Computed values

RPBE gives orthorhombic Fe₇C₃ [Pnma] a C33 of 385 GPa, a C44 of 101 GPa and a C66 of 48.6 GPa.
PBE0 gives δ-aluminium oxide hydroxide [Pmn2₁] a C33 of 344 GPa, a C44 of 161 GPa and a C66 of 128 GPa.
revPBE predicts that KI [Fm-3m] has a C33 of 17.2 GPa, a C44 of 3.8 GPa and a C66 of 3.8 GPa. In the lab, it shows a C44 of 3.69 GPa (single crystal, 300 K).
BLYP gives AlB2-type tantalum diboride a C33 of 348 GPa, a C44 of 166 GPa and a C66 of 207 GPa.
DFT (LDA) predicts that Al1 N3 Ti4 [P6₃/mmc] has a C33 of 401 GPa, a C44 of 178 GPa and a C66 of 169 GPa.
LAK gives CrOCl [Pmmn] a C33 of 54.3 GPa, a C44 of 17.3 GPa and a C66 of 64.9 GPa.
vdW-DF2 predicts that rock-salt YS [Fm-3m] has a C33 of 194 GPa, a C44 of 19.6 GPa and a C66 of 19.6 GPa. In experiments on it, the C44 is 30 GPa.
r2SCANh predicts that cobalt triphosphide [Im3̄] has a C33 of 354 GPa, a C44 of 131 GPa and a C66 of 131 GPa.
SCAN predicts that zinc aluminate spinel has a C33 of 312 GPa, a C44 of 150 GPa and a C66 of 150 GPa. When it is measured, the C44 is 139 GPa (spinel, single crystal, 298 K, Brillouin scattering).
revTPSS predicts that Ca3 Cr2 O12 Si3 [Ia3̄d] has a C33 of 291 GPa, a C44 of 79.0 GPa and a C66 of 79.0 GPa. Measurements on it find a C44 of 84 GPa (uvarovite, garnet, single crystal, 298 K).
revTPSS predicts that rhombohedral tetraboron carbide [R3̄m] has a C33 of 527 GPa, a C44 of 139 GPa and a C66 of 189 GPa.
r2SCAN0 predicts that alpha-lithium iridate [C2/m] has a C33 of 195 GPa, a C44 of 52.8 GPa and a C66 of 68.1 GPa.
vdW-DF2 predicts that CsCl-type nickel monoaluminide has a C33 of 180 GPa, a C44 of 94.1 GPa and a C66 of 94.1 GPa. Experiment gives it a C44 of 112 GPa (B2, single crystal, 298 K).
B3LYP predicts that wurtzite CdSe [P63mc] has a C33 of 76.1 GPa, a C44 of 14.4 GPa and a C66 of 16.1 GPa. When it is measured, the C33 is 83.55 GPa (hexagonal, single crystal, 298 K), the C44 is 13.4 GPa and the C66 is 14.5 GPa (300 K).
OFR2 predicts that Pd [Fm-3m] has a C33 of 231 GPa, a C44 of 76.2 GPa and a C66 of 76.2 GPa. Experiment gives it a C44 of 72 GPa (fcc, 300 K).
HSE06+D3 predicts that LB4 [I4₁cd] has a C33 of 47.5 GPa, a C44 of 58.8 GPa and a C66 of 59.1 GPa. As measured, it has a C33 of 53.9 GPa (single crystal), a C44 of 58.5 GPa (tetragonal (4mm), single crystal) and a C66 of 47.5 GPa (single crystal, 298 K).
PBE0 predicts that Ni3Si [Pm-3m] has a C33 of 348 GPa, a C44 of 142 GPa and a C66 of 142 GPa.
revPBE+D3 predicts that manganese tetraboride [P2₁/c] has a C33 of 571 GPa, a C44 of 257 GPa and a C66 of 256 GPa.
HSEsol gives monoclinic zirconium(IV) oxide [P2₁/c] a C33 of 268 GPa, a C44 of 96.9 GPa and a C66 of 141 GPa.
BEEF-vdW predicts that Mg10Si3O14(OH)4 [Pnn2] has a C33 of 259 GPa, a C44 of 79.3 GPa and a C66 of 80.5 GPa.
AM05 gives rock-salt silver monochloride a C33 of 64.7 GPa, a C44 of 5.5 GPa and a C66 of 5.5 GPa. In the lab, it shows a C44 of 6.25 GPa (single crystal, 293 K, ultrasonic).
optB88-vdW gives cubic diindium trioxide a C33 of 226 GPa, a C44 of 57.5 GPa and a C66 of 57.5 GPa.
vdW-DF2 predicts that barium zinc fluoride [Cmc2₁] has a C33 of 70.9 GPa, a C44 of 17.2 GPa and a C66 of 26.0 GPa.
optB88-vdW gives cubic BaTiO3 [Pm-3m] a C33 of 301 GPa, a C44 of 125 GPa and a C66 of 125 GPa. As measured, BaTiO3 (Pm-3m) has a C44 of 108 GPa (cubic, single crystal, paraelectric phase).